Computed values

We ran HISS on the (11-20) face of barium cobalt fluoride (BaCo2F6) (space group No. 162) (thickness t = 8.0 Å) (remark: doubtful: it includes the strain energy of another functional's geometry) and found that its surface energy is 0.52 J/m2.
We ran r2SCAN on Li substituting for Zn (site 1 of 3) in MgCd2Zn3S6 (space group Cm) (1 in 9) and found that its lattice constant a is 14.62 Å, its lattice constant b is 3.940 Å, its lattice constant c is 9.499 Å, its mean distance from the doped site to its 4 nearest neighbours is 2.437 Å and its change in volume per atom is 0.173 %.
When Ta incorporated on the Ti sublattice (next to 8 Fe) in intermetallic Ti4Fe3Ni (space group No. 47) (substituted fraction x = 1/16) is calculated with LDA, the density of states within about 0.4 eV of the Fermi level is 0.875 states/eV per atom.
We ran SevenNet-0 (machine-learned potential) on a neutral Sc vacancy (site 4 of 4) in Sc4InAl2N7 (space group Cm) (42-atom cell, from the pure elements) and found that its defect formation energy is 6.60 eV.
When TaSr4SbN2O6 (space group No. 38) is calculated with SCAN (remark: doubtful: it includes the strain energy of another functional's geometry), the energy of mixing from Sr2TaNO3 and Sr2SbNO3 in the Cmcm structure is -30.53 meV/atom.
We ran HSE06 on Au incorporated on the Ti sublattice in tetragonal lead(II) titanate (space group No. 99) (substituted fraction x = 1/8) and found that its lattice constant a is 3.816 Å, its lattice constant c is 4.740 Å, its mean distance from the doped site to its 5 nearest neighbours is 2.052 Å and its change in volume per atom is 1.732 %.
When Li2MgZrSe4 (space group P2/m) is calculated with HSE06, the calculated band gap is 1.29 eV.
We ran PBEsol+D3(BJ) on AgSb2Te4 (space group No. 166) (remark: doubtful: it includes the strain energy of another functional's geometry) and found that its energy of formation is -0.06 eV/atom.
We ran MACE-MPA-0 (machine-learned potential) on Al incorporated on the Ge sublattice (site 1 of 2) in ordered Ge1.5Si1.5N4 (space group No. 143) (substituted fraction x = 1/6) and found that its substitution energy is -1.90 eV.
When intermetallic CaIrSn3 (space group No. 107) is calculated with WC (remark: doubtful: it includes the strain energy of another functional's geometry), the energy of formation is -0.42 eV/atom.
We ran PBEsol on As incorporated on the O sublattice (site 1 of 3) in NaH3N2C2O3 (space group No. 11) (substituted fraction x = 1/12) and found that its net spin moment of the cell is 1 μB and its largest spin moment on one atom is 0.235 μB.
We ran HSE06 on M-yttrium orthoniobate and found that its calculated widest gap near the Fermi level is 5.231 eV and its calculated gap between filled and empty levels is 5.231 eV. As measured, it has a band gap of 4.55 eV (monoclinic fergusonite, powder, UV-vis diffuse reflectance).
We ran r2SCAN on the (100) surface of Nb2Ir2In (space group P4/mbm) (7.7 Å film) and found that its surface energy is 2.32 J/m2.
We ran PBEsol on TiHf7C6N2 (space group No. 8) and found that its density of states within about 0.4 eV of the Fermi level is 0.160 states/eV per atom.
We ran r2SCAN on the intermetallic Fe3Ni4Ga (100) surface (space group No. 139) (thickness t = 3.5 Å) and found that its work function is 4.57 eV.
When a neutral Ge vacancy in Sr3PtGa3Ge2 (space group P31m) (27-atom cell, from the pure elements) is calculated with r2SCAN, the defect formation energy is 0.43 eV.
We ran PET-OMAD-S (machine-learned potential) on intermetallic Ag2AuIn (space group No. 156) and found that its volume is 18.2 Å³/atom.
When the intermetallic V4Mo (0001) surface (space group No. 166) (thickness t = 13.0 Å) is calculated with vdW-DF2, the work function is 3.51 eV.
When Er substituting for Y in scheelite-type YVO4 (space group I41/a) (1 in 8) is calculated with HSEsol (remark: doubtful), the calculated widest gap near the Fermi level is 4.317 eV. As measured, undoped YVO4 (I41/amd) has a band gap of 3.78 eV (optical absorption).
When a neutral Ga-site vacancy (site 5 of 5) in Ga5In3Se6S2 (space group No. 156) (48-atom supercell, referenced to the pure elements) is calculated with HSE06+D3(BJ) (remark: doubtful: it includes the strain energy of another functional's geometry), the defect formation energy is 3.42 eV.
When intermetallic Ta5Mo2 (space group No. 12) is calculated with PET-OMat-S (machine-learned potential), the energy of formation is -0.12 eV/atom.
We ran BLYP on ruthenium bismuth oxide (Ru2BiO6) (space group No. 162) (remark: doubtful: it includes the strain energy of another functional's geometry) and found that its energy of formation is -1.08 eV/atom.
We ran HSE06 on a (100)-cut slab of Al2InP2As (around 8 Å in thickness, indices relative to the ordered structure's axes, outermost As exchanged for Sb) and found that its calculated band gap is 1.28 eV.
We ran SevenNet-l3i5 (machine-learned potential) on intermetallic NbNi3 (space group No. 194) and found that its energy of formation is -0.28 eV/atom. Experiment gives NbNi3 (Pmmn) a formation enthalpy of -127.2 kJ/mol (powder, calorimetry).
When the (010) surface of YScNi2Zn (space group Imm2) (10.4 Å film) is calculated with HSE06, the density of states within about 0.2 eV of the Fermi level is 0.638 states/eV per atom.
When Hf incorporated on the Sr sublattice (7-fold site) in intermetallic SrCu (space group No. 62) (substituted fraction x = 1/16) is calculated with r2SCAN, the substitution energy is 1.37 eV.
When PtCs2F4BrCl (space group No. 107) is calculated with PET-MAD-S 1.6+D3(BJ) (machine-learned potential), the elastic Debye temperature is 166.4 K.
We ran r2SCAN on Zn incorporated on the Mn sublattice in calcium manganese fluoride (CaMnF5) (space group No. 15) (substituted fraction x = 1/4) (remark: not the ground state) and found that its net spin moment of the cell is 11 μB and its largest spin moment on one atom is 3.158 μB.
We ran HSE06 on Pt incorporated on the Pd sublattice in intermetallic Nb2MnPd (space group No. 123) (substituted fraction x = 1/8) and found that its substitution energy is -0.62 eV.
We ran r2SCAN on Mn incorporated on the Cr sublattice in chromium(V) fluoride (space group No. 57) (substituted fraction x = 1/4) and found that its net spin moment of the cell is 5 μB and its largest spin moment on one atom is 1.897 μB.
We ran PBEsol on the (001) surface of FePd5Cu6 (space group Immm) (11.5 Å film) and found that its density of states within about 0.2 eV of the Fermi level is 0.651 states/eV per atom, its spin polarisation near the Fermi level is -41.84 % and its largest spin moment on one atom is 3.159 μB.
When TcTl2FCl5 (space group No. 107) is calculated with r2SCAN+SOC, the energy of formation is -1.15 eV/atom.